Computed values

formula  symmetry  case  method  remark  result  experiment
Hg₂BeSeTe₂  #44  at p = 3 GPa  GGA-PBEsol  without LO-TO splitting  highest Γ-point phonon frequency 446 cm⁻¹  -
GeZr₄S₃Se₇  #156  constrained to the HfZr₄S₃Se₇ lattice  HSE12s  -  computed minimum vertical band gap 1.112 eV  -
MgZn4S4Se  Imm2  -  GGA-PBEsol  -  static dielectric constant ε0 8.8  -
Ga₃BP₃As  #38  -  GGA-PBEsol  -  harmonic mean of the directional hole effective masses 0.202 m₀; Hill shear modulus 60.82 GPa; Hill-averaged Young's modulus 149.7 GPa; Poisson's ratio (Voigt–Reuss–Hill average) 0.231; Vickers hardness predicted by an empirical model 9.184 GPa  -
LaPtI (lanthanum platinum iodide)  #164  biaxially strained by +2.25% in the (0001) plane, cell otherwise fixed  HSE06+D3  -  softest optical mode frequency at q = 0 (negative if unstable) 38.26 cm⁻¹  -
Zr₂HfNbSe₈ (zirconium hafnium niobium selenide)  #12  under biaxial strain of +2% in the (100) plane  HSE  -  computed energy band gap 0.00 eV  -
Cu₂YGaS₄ (copper yttrium gallium sulfide)  #82  constrained to the Cu₂InGaS₄ lattice  HSE  -  computed energy band gap 2.72 eV  -
Ru-Pt-Al compound RuPt₂Al₄  #166  under uniaxial strain of +2% in the [0001] direction  GGA-PBEsol  -  density of states N(E) averaged over approximately EF ± 0.2 eV 0.257 states/eV per atom; energy difference ΔE with respect to the unstrained lattice 4.157 meV/atom; applied uniaxial stress (σ > 0 for tension) 4.372 GPa  -
Al₂GaPO₇  #8  -  LDA  -  average volume per atom 10.2 A^3/atom  -
BaMnSO  #11  -  PET-OMat-S (machine-learned potential)  -  Hill shear modulus 28.84 GPa; Hill-averaged Young's modulus 72.88 GPa; Γ-point frequency of the computational cell's topmost phonon branch 589.0 cm⁻¹; Poisson's ratio (Voigt–Reuss–Hill average) 0.263; longitudinal wave velocity of the polycrystalline aggregate 4.398 km s⁻¹; S-wave velocity of the polycrystalline material 2.493 km s⁻¹  -
InGa₅As₃Sb₃  #156  under biaxial strain of +1.6% in the (0001) plane  N12  -  softest optical mode frequency at q = 0 (negative if unstable) 34.53 cm⁻¹  -
In₇P₂As₂Sb₃  #160  under uniaxial strain of -1.2% in the [0001] direction  PET-OMat-S (machine-learned potential)  -  average volume per atom 31.4 A^3/atom  -
Nb2Co3Ni3  C222  -  GGA-PBEsol  -  density of states N(E) averaged over approximately EF ± 0.4 eV 1.028 states/eV per atom; spin polarisation near the Fermi level -28.92 %; Hill shear modulus 104.4 GPa; Hill-averaged Young's modulus 273.1 GPa; Γ-point frequency of the computational cell's topmost phonon branch 262.4 cm⁻¹; largest on-site spin moment 0.909 μB  -
Al₆P₂AsSb₃  #156  under biaxial strain of +1.5% in the (112̄0) plane  GGA-PBEsol  doubtful: the gap is so narrow that the bands may be crossed or inverted  computed minimum vertical band gap 0.127 eV  -
RuAl  P4/mmm  -  RPA@r2SCAN  -  heat of formation -0.64 eV per atom  RuAl (Pm-3m): formation enthalpy = -124.1 kJ/mol (powder, direct synthesis calorimetry)
MgHg₂Zn₃Se₆ (magnesium mercury zinc selenide)  #156  -  HSE  -  computed energy band gap 1.14 eV  -
HfTi3Pd2  P4mm  -  r2SCAN+SOC  -  average volume per atom 16.8 A^3/atom  -
Cs₃RbNa₂Sb₂ (cesium rubidium sodium antimonide)  #156  -  GGA-PBEsol  without LO-TO splitting  highest Γ-point phonon frequency 135 cm⁻¹  -
IrO₂ (iridium oxide)  #136  under uniaxial strain of -1.5% in the [001] direction  LAK  -  density of states N(E) averaged over approximately EF ± 0.2 eV 0.514 states/eV per atom; energy difference ΔE with respect to the unstrained lattice 4.068 meV/atom; applied uniaxial stress (σ > 0 for tension) -7.238 GPa  -
Ta-Al-Pt compound TaAlPt₃  #63  constrained to the TaAlRu₃ lattice  optB88-vdW  -  density of states N(E) averaged over approximately EF ± 0.2 eV 0.432 states/eV per atom  -
Fr₂HfF₆ (francium hafnium fluoride)  #164  -  HSE  doubtful: it includes the strain energy of another functional's geometry  heat of formation -3.54 eV per atom  -
Sr₆ZrO₈ (strontium zirconium oxide)  #225  -  HSE06+BSE  -  Eb (lowest direct exciton) 0.626 eV; n_BSE(589 nm) 1.973  -
AlInNb₂O₈ (aluminum indium niobium oxide)  #8  -  r²SCAN  -  density 4.820 g cm⁻³; average nearest-neighbor distance 1.901 Å; unit cell dimension a 12.70 Å; length of lattice vector b 3.840 Å; c 6.742 Å; conventional-cell β 107.2 °  -
AgCuBi₂Se₄ (silver copper bismuth selenide)  #82  at p = 4 GPa  GGA-PBEsol  -  softest optical mode frequency at q = 0 (negative if unstable) -42.99 cm⁻¹  -
MgGeN₂  #122  at p = 6 GPa  HSE  -  computed energy band gap 4.24 eV  MgGeN2 (Pna21): band gap = 4.28 eV (film, optical transmittance)
Sc-Pd-Zn compound Sc₃Pd₂Zn₃  #189  -  r2SCAN+SOC  -  density of states N(E) averaged over approximately EF ± 0.2 eV 0.593 states/eV per atom  -
FrCsTiCl6  F-43m  -  PET-MAD-S 1.6+D3(BJ) (machine-learned potential)  -  S-wave velocity of the polycrystalline material 1.558 km s⁻¹; θD^el 167.9 K  -
SrO₄ (strontium oxide)  #15  -  LDA  -  density of states N(E) averaged over approximately EF ± 0.4 eV 0.888 states/eV per atom  -
SbAlF₆  #148  -  HSE06+BSE  -  Eb (lowest direct exciton) 1.205 eV; energy of the lowest optically active exciton 4.845 eV; n_BSE(589 nm) 1.694  -
Zr-Ta-Au compound ZrTaAu  #129  -  r2SCAN+SOC  -  density of states N(E) averaged over approximately EF ± 0.4 eV 0.779 states/eV per atom  -
Ca₂TaNO₃  #63  constrained to the Sr₂TaNO₃ lattice  OFR2  -  computed energy band gap 0.95 eV  -
Ti2Ir  I4/mmm  -  GGA-PBEsol  -  average volume per atom 14.9 A^3/atom  -